Calculated properties

Calculations on Al2B4N3Sb3 (space group P3m1) with rev-vdW-DF2 yield an average volume per atom of 13.9 A^3/atom.

Calculations on CSiSnTi (space group R3m) with rev-vdW-DF2 yield an average volume per atom of 16.3 A^3/atom.

Calculations on InIr4LiO8 (space group F-43m) ((001) in-plane biaxial strain of +2%) with PBE yield an average volume per atom of 12.8 A^3/atom.

With PET-OMAD-S (machine-learned potential), we obtain for Ba2HfO6Ti (space group P4/mmm) (remark: doubtful: the cells may differ in a second way, such as a distortion that only some of them made, so their differences needn't come from the stated change) an average volume per atom of 13.4 A^3/atom.

With MACE-MPA-0+D3(BJ) (machine-learned potential), we obtain for N2OSiTi (space group Cc) (remark: doubtful: it relaxed to a cell whose proportions differ from the given one's by over 8%) an average volume per atom of 13.4 A^3/atom.

With MACE-MPA-0 (machine-learned potential), we obtain for Lu2S3 (lutetium(III) sulfide) (space group R-3c) an average volume per atom of 23.7 A^3/atom.

As measured, GeSe (Pnma) has a volume of 22.57 Å³/atom (diffraction). Calculations on GeSe (germanium monoselenide) (space group P63/mmc) with rev-vdW-DF2 yield an average volume per atom of 22.9 A^3/atom.

With PBEsol, we obtain for MgTiGeO5 (space group Amm2) (+1.2% biaxial strain in the (010) plane) an average volume per atom of 11.2 A^3/atom.

Measurements on unstrained ScTe (P63/mmc) find a volume of 24.71 Å³/atom (293 K, diffraction). With r²SCAN, we obtain for ScTe (scandium monotelluride) (space group P63/mmc) (ε_[0001] = +2%, uniaxial) an average volume per atom of 25.6 A^3/atom.

Calculations on O2Sc2Te (space group I4/mmm) (ε_[001] = -2%, uniaxial) with PBE yield an average volume per atom of 16.2 A^3/atom.

Calculations on Cu2Na3 (space group P4/mmm) (under 2 GPa) with MACE-MPA-0 (machine-learned potential) yield an average volume per atom of 21.1 A^3/atom.

Calculations on O9Pb3SnTi2 (space group Cmmm) with PBEsol yield an average volume per atom of 12.6 A^3/atom.

Calculations on As2Cu2Sr (space group P-3m1) ((0001) in-plane biaxial strain of -2.4%) with r²SCAN yield an average volume per atom of 20.1 A^3/atom.

In experiments on unstrained SiO2 (C2221), the volume is 15.08 Å³/atom (diffraction). With non-SCC DFTB (tight binding), we obtain for orthorhombic tridymite (silicon dioxide) (space group C2221) (ε_[100] = +1.6%, uniaxial) an average volume per atom of 14.2 A^3/atom.

With PBE+U, we obtain for CoGeMgO4 (space group Pnma) an average volume per atom of 11.3 A^3/atom.

Calculations on Ga5TiV (space group Pmc21) ((010) in-plane biaxial strain of +1%) with r²SCAN yield an average volume per atom of 16.0 A^3/atom.

Calculations on Nb2Ru5Ta2Ti (space group P4/mmm) (under 7.5 GPa) with PBE yield an average volume per atom of 15.3 A^3/atom.

Calculations on MnNiS2 (space group Fd-3m) with MACE-MPA-0 (machine-learned potential) yield an average volume per atom of 14.8 A^3/atom.

With PBEsol, we obtain for S2SeZn3 (space group P3m1) an average volume per atom of 20.3 A^3/atom.

With PBEsol, we obtain for InMo6Se8 Chevrel phase ((0001) in-plane biaxial strain of +1%) an average volume per atom of 20.7 A^3/atom.

Measurements on unstrained GaAs (F-43m) find a volume of 22.59 Å³/atom (diffraction). With revPBE, we obtain for ZB gallium(III) arsenide ((001) in-plane biaxial strain of -1.5%) an average volume per atom of 24.0 A^3/atom.

With PBEsol, we obtain for K2NbO6Sb (space group Pmm2) ((100) in-plane biaxial strain of -2%) an average volume per atom of 12.2 A^3/atom.

Calculations on SeTeZn2 (space group P3m1) ((10-10) in-plane biaxial strain of -2%) with Stillinger-Weber (force field) yield an average volume per atom of 25.1 A^3/atom.

Calculations on GaTaAs2Cl2 (space group Pm) (at 1 GPa) with PBE+D3(BJ) yield an average volume per atom of 20.8 A^3/atom.

Calculations on HfN3Zr2 (space group I4/mmm) ((100) in-plane biaxial strain of -1%) with PBEsol yield an average volume per atom of 11.5 A^3/atom.

With EAM (force field), we obtain for CoCu3 (space group R-3m) an average volume per atom of 11.7 A^3/atom.

Calculations on KClF2 (space group R-3m) with PET-MAD-S 1.6 (machine-learned potential) yield an average volume per atom of 17.3 A^3/atom.

Calculations on HfS4Sn (space group P2/m) ((100) in-plane biaxial strain of +3%) with PBE+D3(BJ) yield an average volume per atom of 23.0 A^3/atom.

Experiment gives unstrained ZrO2 (P21/c) a volume of 11.73 Å³/atom (298 K, diffraction). Calculations on m-zirconium dioxide ((001) in-plane biaxial strain of +2%) with PBEsol yield an average volume per atom of 11.9 A^3/atom.

Calculations on Nb5Ti2 (space group C2/m) ((001) in-plane biaxial strain of +2%) with MACE-MPA-0 (machine-learned potential) yield an average volume per atom of 18.1 A^3/atom.

With PBE+D3(BJ), we obtain for Mo2Se5Ta2Te3 (space group P3m1) an average volume per atom of 22.0 A^3/atom.

With r²SCAN+rVV10, we obtain for AsPSeTe2 (space group R3m) an average volume per atom of 25.5 A^3/atom.